{"formula": "monoclinic NbW2Mo intermetallic", "sg": "No. 6", "case": "uniaxially strained by +1.5% along [100], zero transverse strain", "xc": "r2SCAN", "theoretical band gap [eV]": 0.00}
{"formula": "beta-quartz GeO2", "sg": "P6222", "case": "at 3 GPa", "xc": "LDA", "volume strain εV [%]": -3.312}
{"formula": "orthorhombic GaTlPAs", "sg": "No. 25", "case": "uniaxially strained by -1% along [001]", "xc": "PET-MAD-S 1.6 (machine-learned potential)", "remark": "without LO-TO splitting", "highest phonon wavenumber at q = 0 (without LO–TO splitting) [cm-1]": 307}
{"formula": "InGaN2", "sg": "P3m1", "xc": "GLLB-SC", "theoretical minimum direct band gap [eV]": 1.062, "measured": "In0.5Ga0.5N (alloy, wurtzite, P63mc): band gap = 1.75 eV (film, 295 K, optical absorption)"}
{"formula": "trigonal SiGe", "sg": "No. 164", "xc": "LDA", "bulk modulus [GPa]": 85}
{"formula": "tetragonal ScInN2 (scandium indium nitride)", "sg": "No. 123", "xc": "PBE", "remark": "doubtful", "hole effective mass mh* harmonically averaged over directions [m0]": 0.535}
{"formula": "Ru2Co3Zn5", "sg": "P-6m2", "xc": "PBE", "mass per unit volume [g/cm^3]": 8.877, "mean nearest-neighbour distance [Å]": 2.573, "unit-cell edge length a [Å]": 2.671, "cell length c [Å]": 21.38, "⟨d⟩ from the Zn site to its 12 NNs [Å]": 2.704}
{"formula": "VAlN", "sg": "P4/nmm", "xc": "PBE", "mean density of states in a window of roughly ±0.2 eV centred on EF [states/eV per atom]": 0.575}